Computed values

FeGe2 (I4/mcm), -0.8% uniaxial strain along [001] by PBEsol+SOC => density of states within about 0.2 eV of the Fermi level 0.489 states/eV per atom, largest spin moment on one atom 1.329 μB, largest orbital moment on one atom, in size 0.022 μB [lab value: unstrained FeGe2 (tetragonal Al2Cu type, I4/mcm): ordered moment = 1.2 μB (for Fe)]
tetragonal Co₂Ni₃Ag (P4/mmm), (001)-plane biaxial strain: +0.75% by HSE06 => density of states within about 0.2 eV of the Fermi level 0.304 states/eV per atom, spin polarisation near the Fermi level -24.83 %, largest spin moment on one atom 2.012 μB, mean in-plane stress, positive in tension -1.548 GPa